Q: What does r²SCAN give for Y6AsBi5 in C2/m?
A: The mass density is 7.533 g/cm³, the avg. NN distance r_NN is 3.049 Å, the cell parameter a is 7.649 Å, the length of lattice vector b is 13.23 Å, the unit cell dimension c is 7.640 Å and the conventional-cell β is 109.5 °.

Task: estimate the HSE06 result for the (110) face of zircon-type gadolinium chromate(V) (5.1 Å film).
Answer: VBM depth below vacuum 6.7 eV

Q: What does HSEsol give for Pd6Sb2P(10-10) surface in P-62m (18.0 Å film)?
A: The calculated VBM–CBM gap is 0.0 eV.

Task: estimate the LDA result for MgCu2SiSe3Te(010) surface in Cm (4.1 Å film) (remark: doubtful: it includes the strain energy of another functional's geometry).
Answer: specific surface energy 0.6 J/m2

Task: estimate the r²SCAN result for SrCaGe(100) surface in P4/nmm (12.2 Å film).
Answer: specific surface energy 0.7 J/m2

Task: estimate the HSE06 result for Mg3PdCu(100) surface in Cmcm (4.5 Å film) (remark: doubtful: it includes the strain energy of another functional's geometry).
Answer: specific surface energy 1.0 J/m2

Task: estimate the r2SCAN+SOC result for Cd_In in Yb2Pd2In in P4/mbm (1 in 6) (remark: doubtful: the average over energy may be far from the value at the Fermi level itself, and can even change the other way).
Answer: mean density of states in a window of roughly ±0.4 eV centred on E_F 4.044 states/eV per atom

Q: What does MS2 give for neutral V_Ge (next to 3 Ni and 6 Ti) in TiNiGe in P31m (27-atom cell)?
A: The mean density of states in a window of roughly ±0.4 eV centred on E_F is 0.756 states/eV per atom.

Task: estimate the HSE06 result for neutral V_H in Fr2PdH6 in Fm-3m (36-atom cell) (remark: doubtful: differences from other cells or methods may come from unequal k-meshes, smearings or other settings).
Answer: largest atomic spin magnetic moment 0.203 μ_B

Task: estimate the r²SCAN result for Y3AlInN5 in Imm2.
Answer: average nearest-neighbor distance around Al (CN = 6) 2.262 Å

Q: What does HSE06 give for RuFeIr4 in Pmmm?
A: The mean density of states in a window of roughly ±0.4 eV centred on E_F is 0.697 states/eV per atom, the degree of spin polarisation around E_F is -6.04 % and the largest atomic spin magnetic moment is 3.491 μ_B.

Q: What does rVV10 give for In2Sb2Se3Te3 in C2/m?
A: The calculated VBM–CBM gap is 0.0 eV.

Task: estimate the PBEsol result for Se_C (5-fold site) in rhombohedral aluminum carbide in R-3m (1 in 27).
Answer: calculated largest gap near E_F 1.388 eV and calculated electronic gap between occupied and empty levels 0.000 eV
Experiment gives undoped Al4C3 (R-3m) a band gap of 2.3 eV (single crystal, optical absorption).

Task: estimate the r²SCAN result for Cd_Ga in Hf4ZnGa in P4/mcc (1 in 4).
Answer: substitution energy E_sub 2.0 eV

Task: estimate the MS-B86bl result for Hf_Ta in Ta3Al2C in P4132 (1 in 12) (remark: doubtful: it includes the strain energy of another functional's geometry).
Answer: substitution energy E_sub -0.2 eV

Task: estimate the PBEsol result for Sc3Au2CuZn3 in P-62m.
Answer: cell volume per atom 17 Å³ per atom